{"formula": "defect chalcopyrite zinc aluminum telluride", "xc": "PET-MAD-S 1.6 (machine-learned potential)", "isotropic average of the lattice thermal conductivity tensor at 300 K [W/(m K)]": 6.798, "κ_lat ⊥ c at 300 K [W/(m K)]": 6.532, "lattice contribution to the c-axis thermal conductivity at 300 K [W/(m K)]": 7.328, "isotopically pure lattice thermal conductivity κ_pure at 300 K, averaged over x, y and z [W/(m K)]": 7.038}
{"formula": "rock-salt MgSe", "sg": "Fm-3m", "xc": "DFT-PBEsol", "isotropic average of the lattice thermal conductivity tensor at 300 K [W/(m K)]": 12.53, "isotopically pure lattice thermal conductivity κ_pure at 300 K, averaged over x, y and z [W/(m K)]": 12.90}
{"formula": "MgGeN2", "sg": "R-3m", "case": "-1.5% biaxial strain in the (10-10) plane", "xc": "PET-OMAD-S (machine-learned potential)", "isotropic average of the lattice thermal conductivity tensor at 300 K [W/(m K)]": 23.47, "κ_lat ⊥ c at 300 K [W/(m K)]": 25.98, "lattice contribution to the c-axis thermal conductivity at 300 K [W/(m K)]": 18.45, "isotopically pure lattice thermal conductivity κ_pure at 300 K, averaged over x, y and z [W/(m K)]": 25.09}
{"formula": "BeGeN2", "sg": "I-42d", "case": "+1.6% biaxial strain in the (100) plane", "xc": "PET-MAD-S 1.6 (machine-learned potential)", "isotropic average of the lattice thermal conductivity tensor at 300 K [W/(m K)]": 68.89, "κ_lat ⊥ c at 300 K [W/(m K)]": 67.43, "lattice contribution to the c-axis thermal conductivity at 300 K [W/(m K)]": 71.81, "isotopically pure lattice thermal conductivity κ_pure at 300 K, averaged over x, y and z [W/(m K)]": 81.83}
{"formula": "B₂GaN₂P", "sg": "I4̄m2", "xc": "PET-OMat-S (machine-learned potential)", "remark": "doubtful", "isotropic average of the lattice thermal conductivity tensor at 300 K [W/(m K)]": 30.34, "κ_lat ⊥ c at 300 K [W/(m K)]": 34.67, "lattice contribution to the c-axis thermal conductivity at 300 K [W/(m K)]": 21.66, "isotopically pure lattice thermal conductivity κ_pure at 300 K, averaged over x, y and z [W/(m K)]": 31.59}
{"formula": "spinel cadmium gallate", "xc": "DFT-PBEsol", "isotropic average of the lattice thermal conductivity tensor at 300 K [W/(m K)]": 11.71, "isotopically pure lattice thermal conductivity κ_pure at 300 K, averaged over x, y and z [W/(m K)]": 11.84}
{"formula": "LiHfIrGe (lithium hafnium iridium germanide)", "sg": "F4̄3m", "xc": "DFT-r2SCAN", "isotropic average of the lattice thermal conductivity tensor at 300 K [W/(m K)]": 13.05, "isotopically pure lattice thermal conductivity κ_pure at 300 K, averaged over x, y and z [W/(m K)]": 13.56}
{"formula": "Na2TiO3", "sg": "Imm2", "xc": "DFT-r2SCAN", "isotropic average of the lattice thermal conductivity tensor at 300 K [W/(m K)]": 10.49, "isotopically pure lattice thermal conductivity κ_pure at 300 K, averaged over x, y and z [W/(m K)]": 10.53}
{"formula": "ZrSnS₄ (zirconium tin sulfide)", "sg": "P3m1", "case": "superlattice, 2/2 stacking", "xc": "rev-vdW-DF2", "remark": "doubtful: the k-mesh, or the interpolation on it, may be too coarse", "isotropic average of the lattice thermal conductivity tensor at 300 K [W/(m K)]": 7.739, "κ_lat ⊥ c at 300 K [W/(m K)]": 11.08, "lattice contribution to the c-axis thermal conductivity at 300 K [W/(m K)]": 1.060, "isotopically pure lattice thermal conductivity κ_pure at 300 K, averaged over x, y and z [W/(m K)]": 7.888}
{"formula": "barium oxide", "sg": "P6₃/mmc", "case": "starting from the wurtzite structure", "measured": "BaO (Fm-3m): thermal conductivity = 3 W/(m K) (ceramic, 298 K), thermal conductivity = 2.3 W/(m K) (300 K)", "xc": "PET-MAD-S 1.6 (machine-learned potential)", "isotropic average of the lattice thermal conductivity tensor at 300 K [W/(m K)]": 9.328, "κ_lat ⊥ c at 300 K [W/(m K)]": 9.278, "lattice contribution to the c-axis thermal conductivity at 300 K [W/(m K)]": 9.428, "isotopically pure lattice thermal conductivity κ_pure at 300 K, averaged over x, y and z [W/(m K)]": 9.361}
{"formula": "wurtzite zinc telluride", "case": "applied [11̄00]–[112̄0] shear of +2.25%", "measured": "unstrained ZnTe (F-43m): thermal conductivity = 18 W/(m K) (300 K), thermal conductivity = 0.18 W/(cm K), or 18 W/(m K) (300 K, lattice part)", "xc": "DFT-r2SCAN", "isotropic average of the lattice thermal conductivity tensor at 300 K [W/(m K)]": 15.52, "κ_lat ⊥ c at 300 K [W/(m K)]": 15.72, "lattice contribution to the c-axis thermal conductivity at 300 K [W/(m K)]": 15.10, "isotopically pure lattice thermal conductivity κ_pure at 300 K, averaged over x, y and z [W/(m K)]": 16.09}
{"formula": "zinc-blende cadmium telluride", "sg": "F4̄3m", "measured": "thermal conductivity = 6.3 W/(m K)", "xc": "DFT-PBEsol", "isotropic average of the lattice thermal conductivity tensor at 300 K [W/(m K)]": 6.621, "isotopically pure lattice thermal conductivity κ_pure at 300 K, averaged over x, y and z [W/(m K)]": 6.782}
{"formula": "GeHf₃O₈", "sg": "C2/m", "xc": "PET-MAD-S 1.6 (machine-learned potential)", "isotropic average of the lattice thermal conductivity tensor at 300 K [W/(m K)]": 10.44, "isotopically pure lattice thermal conductivity κ_pure at 300 K, averaged over x, y and z [W/(m K)]": 10.51}
{"formula": "BeHgS₂ (beryllium mercury sulfide)", "sg": "R3m", "xc": "DFT-PBEsol", "remark": "doubtful: two programs disagree under PBEsol", "isotropic average of the lattice thermal conductivity tensor at 300 K [W/(m K)]": 3.197, "κ_lat ⊥ c at 300 K [W/(m K)]": 3.934, "lattice contribution to the c-axis thermal conductivity at 300 K [W/(m K)]": 1.724, "isotopically pure lattice thermal conductivity κ_pure at 300 K, averaged over x, y and z [W/(m K)]": 3.217}
{"formula": "calcium fluoride", "sg": "P4₂/mnm", "measured": "CaF2 (Fm-3m): thermal conductivity = 9.2 W/(m K) (295 K); CaF2 (fluorite, Fm-3m): thermal conductivity = 10 W/(m K) (273 K), thermal conductivity = 9.71 W/(m K)", "xc": "PET-MAD-S 1.6 (machine-learned potential)", "isotropic average of the lattice thermal conductivity tensor at 300 K [W/(m K)]": 6.848, "κ_lat ⊥ c at 300 K [W/(m K)]": 5.717, "lattice contribution to the c-axis thermal conductivity at 300 K [W/(m K)]": 9.109, "isotopically pure lattice thermal conductivity κ_pure at 300 K, averaged over x, y and z [W/(m K)]": 6.867}
{"formula": "4H-SnS2", "sg": "P63mc", "case": "+2% biaxial strain in the (0001) plane", "measured": "SnS2 (P-3m1): thermal conductivity = 3.45 W/(m K) (nanostructure, 16 nm, in the basal plane, 295 K, microfabricated thermoelectric measurement platform)", "xc": "PET-MAD-S 1.6+D3(BJ) (machine-learned potential)", "isotropic average of the lattice thermal conductivity tensor at 300 K [W/(m K)]": 7.687, "κ_lat ⊥ c at 300 K [W/(m K)]": 10.67, "lattice contribution to the c-axis thermal conductivity at 300 K [W/(m K)]": 1.717, "isotopically pure lattice thermal conductivity κ_pure at 300 K, averaged over x, y and z [W/(m K)]": 7.823}
{"formula": "parascandolaite (potassium magnesium fluoride)", "case": "applied [001]–[110] shear of +1.12%", "measured": "unstrained KMgF3 (Pm-3m): thermal conductivity = 10 W/(m K) (295 K)", "xc": "PET-MAD-S 1.6 (machine-learned potential)", "isotropic average of the lattice thermal conductivity tensor at 300 K [W/(m K)]": 7.908, "isotopically pure lattice thermal conductivity κ_pure at 300 K, averaged over x, y and z [W/(m K)]": 7.983}
{"formula": "Ga₄PSb₃", "sg": "P4̄m2", "xc": "PET-OMat-S+D3(BJ) (machine-learned potential)", "isotropic average of the lattice thermal conductivity tensor at 300 K [W/(m K)]": 13.83, "κ_lat ⊥ c at 300 K [W/(m K)]": 15.17, "lattice contribution to the c-axis thermal conductivity at 300 K [W/(m K)]": 11.14, "isotopically pure lattice thermal conductivity κ_pure at 300 K, averaged over x, y and z [W/(m K)]": 14.07}
{"formula": "K2Mg2AsP", "sg": "P21/m", "case": "2 + 2 superlattice", "xc": "DFT-r2SCAN", "isotropic average of the lattice thermal conductivity tensor at 300 K [W/(m K)]": 3.617, "isotopically pure lattice thermal conductivity κ_pure at 300 K, averaged over x, y and z [W/(m K)]": 3.657}
{"formula": "CdHgTe₂ (cadmium mercury telluride)", "sg": "P4̄m2", "case": "superlattice, 3/3 stacking", "xc": "DFT-PBEsol", "isotropic average of the lattice thermal conductivity tensor at 300 K [W/(m K)]": 1.595, "κ_lat ⊥ c at 300 K [W/(m K)]": 1.712, "isotopically pure lattice thermal conductivity κ_pure at 300 K, averaged over x, y and z [W/(m K)]": 1.604}
{"formula": "m-hafnia", "case": "ε_[001] = +1%, uniaxial", "measured": "unstrained HfO2 (monoclinic, P21/c): thermal conductivity = 1.14 W/(m K)", "xc": "PET-OMAD-S (machine-learned potential)", "isotropic average of the lattice thermal conductivity tensor at 300 K [W/(m K)]": 11.03, "isotopically pure lattice thermal conductivity κ_pure at 300 K, averaged over x, y and z [W/(m K)]": 11.07}
{"formula": "hexagonal zinc selenide", "measured": "ZnSe (F-43m): thermal conductivity = 0.19 W/(cm K) (298 K); ZnSe (sphalerite, F-43m): thermal conductivity = 19 W/(m K)", "xc": "DFT-r2SCAN", "isotropic average of the lattice thermal conductivity tensor at 300 K [W/(m K)]": 18.02, "κ_lat ⊥ c at 300 K [W/(m K)]": 17.84, "isotopically pure lattice thermal conductivity κ_pure at 300 K, averaged over x, y and z [W/(m K)]": 19.07}
{"formula": "FNa₂O₂Rh", "sg": "P3̄m1", "xc": "DFT-r2SCAN", "isotropic average of the lattice thermal conductivity tensor at 300 K [W/(m K)]": 20.19, "κ_lat ⊥ c at 300 K [W/(m K)]": 27.23, "lattice contribution to the c-axis thermal conductivity at 300 K [W/(m K)]": 6.105, "isotopically pure lattice thermal conductivity κ_pure at 300 K, averaged over x, y and z [W/(m K)]": 20.21}
{"formula": "lithium niobite", "sg": "P6₃/mmc", "case": "ε_[112̄0] = +1%, uniaxial", "xc": "DFT-r2SCAN", "isotropic average of the lattice thermal conductivity tensor at 300 K [W/(m K)]": 20.02, "κ_lat ⊥ c at 300 K [W/(m K)]": 27.65, "lattice contribution to the c-axis thermal conductivity at 300 K [W/(m K)]": 4.751, "isotopically pure lattice thermal conductivity κ_pure at 300 K, averaged over x, y and z [W/(m K)]": 20.31}